With r2SCAN, we obtain for AcAlO3 [#221] an ε_s of 23.
With r2SCAN+rVV10, we obtain for Ba2YInSe5 [Cmc21] an ε_s of 13.
With r2SCAN, we obtain for BiAl(BO3)2 [#5] an ε_s of 7.
Calculations on Tl2HgSiSe4 [#121] with r2SCANh yield an ε_s of 28.
With r2SCAN, we obtain for CdAl4As4S [R3m] an ε_s of 10.
Calculations on ScCrTeO6 [P321] with r2SCAN, with HSE06's ε∞ yield an ε_s of 12.
Calculations on chalcopyrite InGaP2 [I-42d] with HSE06+D3 yield an ε_s of 11.
With r2SCAN, we obtain for stannite CuZn2InS4 an ε_s of 10.
With r2SCAN, we obtain for GaGeO3 [#162] an ε_s of 9.
Calculations on MgHgSi2P4 [#82] with r2SCAN yield an ε_s of 13.
Calculations on Ca2YNbO6 [#14] with r2SCANh yield an ε_s of 38. Measurements on CaY0.5Nb0.5O3 (alloy) find a static permittivity of 31 (ceramic, microwave frequency).
With r2SCAN+U, with HSE06's ε∞, we obtain for mcbirneyite (copper(II) orthovanadate) an ε_s of 10.
Calculations on orthorhombic barium orthosilicate with r2SCANh yield an ε_s of 16.
Calculations on Be2SnGeP4 [I-4] with r2SCANh yield an ε_s of 11.
Calculations on CsV3O6(SeO3)2 [#173] with r2SCAN+U yield an ε_s of 12.
With r2SCAN, we obtain for BiScO4 [#109] an ε_s of 18.
Calculations on Sc2MoO6 [#136] with r2SCANh yield an ε_s of 59.
Calculations on La4Ti2SnO12 [#148] with r2SCAN yield an ε_s of 39.
Calculations on Al2Te4O11 [#7] with HSE06 yield an ε_s of 10.
With r2SCAN+rVV10, we obtain for Li2ZnGeO4 (lithium zinc germanate) [#7] an ε_s of 6.
With r2SCAN, we obtain for wurtzstannite copper cadmium germanium sulfide an ε_s of 10.
With PBE0, we obtain for Sc2O3 [R-3c] an ε_s of 18. In the lab, Sc2O3 (bixbyite, Ia-3) shows a static permittivity of 14.
Calculations on monoclinic aluminum niobate [#12] with HSE06 yield an ε_s of 12. In the lab, AlNbO4 (C2/m) shows a static permittivity of 12 (ceramic, at microwave frequency).
Calculations on LiInP2O7 (lithium indium diphosphate) [#4] with HSE06 yield an ε_s of 6.
With r2SCAN, we obtain for La2GaAlO6 [#148] an ε_s of 28.
Calculations on Cu2BeGeS4 [#82] with HSE06 yield an ε_s of 8.
With r2SCAN, we obtain for ScSbO3 [#160] an ε_s of 12.
With r2SCAN, we obtain for monoclinic lanthanum tantalate [#14] an ε_s of 62. Experimentally, it has a static permittivity of 21.2 (monoclinic P21/c, ceramic, 300 K, infrared reflectivity fit).
Calculations on β-germanium diselenide with r2SCAN+D4 yield an ε_s of 8.
With r2SCAN, we obtain for Mg2CdS3 [#43] an ε_s of 7.
With r2SCANh, we obtain for CaAl2S4 (calcium thioaluminate) [#70] an ε_s of 9.
With r2SCAN, we obtain for ZnSc2O4 [Fd-3m] an ε_s of 16.